First-principles data

Task: estimate the DFT-r2SCAN result for orthorhombic CeHgF₆ (Pmn2₁).
Answer: net spin moment 0.00 Bohr magnetons per atom

As measured, Sb2O3 (phase not stated) has a density of 5.5 g/cm³ (specific gravity, commercial pigment or extender grade).
Task: estimate the r²SCAN+D4 result for orthorhombic antimony(III) oxide (Iba2).
Answer: theoretical density 5.83 g/cm3 and E_compound − E_competing phases 22 meV/atom

Q: What does r²SCAN+U+rVV10 give for monoclinic Cr₂TaO₆ (P2₁)?
A: The heat of formation is -2.60 eV/atom.

Task: estimate the r²SCAN+rVV10 result for CsMn2Be2As3 (R-3m).
Answer: heat of formation -0.39 eV/atom

Task: estimate the r²SCAN+rVV10 result for monoclinic calcium bromide iodide (C2/m).
Answer: heat of formation -2.05 eV/atom

Q: What does r²SCAN+U fit to orders give for orthorhombic barium monoferrite (Ama2) (transition: Néel)?
A: The Weiss constant from a fit to ordered spin states is -1331 K, the width of the magnon spectrum from mapping the energies of magnetic orders onto a spin model is 135 meV and the magnon speed from a fit to the energies of magnetic configurations is 41.7 km s⁻¹.

Q: What does DFT-PBE give for tetragonal BaPt₄B₄ (I4/m)?
A: The net spin moment is 0.00 Bohr magnetons per atom.

Task: estimate the DFT-r2SCAN result for tetragonal Cu₂MnFeS₄ (I4̄).
Answer: heat of formation -0.60 eV/atom

Q: What does DFT-r2SCAN give for La2CuInO6 (P21/c)?
A: The largest site-resolved magnetic moment is 1.00 μ_B, the μ_0M_s is 0.00 T and the lowest energy among non-FM spin configurations, referenced to FM is -24 meV per magnetic atom.

Task: estimate the r²SCAN+rVV10 result for Cs2Ag3InSe4 (P42/nnm).
Answer: K_0 29 GPa

Task: estimate the DFT-r2SCAN result for In3S5 (P-1).
Answer: net spin moment 0.00 Bohr magnetons per atom

In the lab, YTiO3 (Pnma) shows a saturation moment per atom of 0.16 μB (orthorhombic GdFeO3-type perovskite, single crystal, magnetometry).
Q: What does r²SCAN+U give for perovskite YTiO3 (Pnma)?
A: The net spin moment is 0.20 Bohr magnetons per atom.

Task: estimate the DFT-r2SCAN result for Fe5Pd3B (Pm).
Answer: largest site-resolved magnetic moment 3.07 μ_B, μ_0M_s 0.00 T, absolute spin polarisation at the Fermi level 0.0 % and lowest energy among non-FM spin configurations, referenced to FM -6 meV per magnetic atom

Q: What does r²SCAN+rVV10 give for orthorhombic SrMnSbAs (Imm2)?
A: The theoretical density is 5.56 g/cm3, the E_coh per atom is 3.70 eV/atom and the total DOS at the Fermi energy is 0.029 per eV per atom.

Task: estimate the DFT-r2SCAN result for hexagonal tantalum phosphide (P6₃/mmc).
Answer: heat of formation -0.53 eV/atom

Q: What does DFT-r2SCAN give for Co3PdN (Pm-3m)?
A: The theoretical density is 9.06 g/cm3, the E_compound − E_competing phases is -8 meV/atom, the E_coh per atom is 4.63 eV/atom and the total DOS at the Fermi energy is 0.77 per eV per atom.